MACE-MPA-0 (machine-learned potential) predicts that Zr2FeCo (P4/mmm) has a lowest zone-centre optic mode frequency (negative when imaginary) of 81.10 1/cm.
HSE06 gives CdMgSe₂ (No. 38) a theoretical E_g (direct) of 2.350 eV and a median optical transition energy E_med of 6.713 eV.
PET-MAD-S 1.6+D3(BJ) (machine-learned potential) gives Mg4ZnHgAs4 (P3m1) (-4.5% uniaxial strain along [0001], other dimensions held) an E_strain of 14.98 meV per atom and a uniaxial stress (tension positive) of -5.395 GPa.
PBEsol predicts that B₄V (No. 71) has a density of states N(E) averaged over approximately E_F ± 0.2 eV of 0.311 states/eV per atom.
HSE06 gives Ca2GeS3 (C2/c) a theoretical bandgap energy of 2.91 eV.
r2SCAN+D3(BJ) predicts that C52H32N6 (P-1) (at 1 GPa) (remark: doubtful: the cell isn't fully relaxed) has a volume of 9.4 A^3/atom. In experiments on C52H32N6 (P-1) at ambient pressure, the volume is 10.63 Å³/atom (295 K, diffraction).
r2SCAN-L gives PbCdSn2Te4 (P2/m) a volume of 32.1 A^3/atom.
PBEsol gives HfS₃Zr (No. 12) (+0.8% axial strain in the [100] direction) a volume of 19.4 A^3/atom.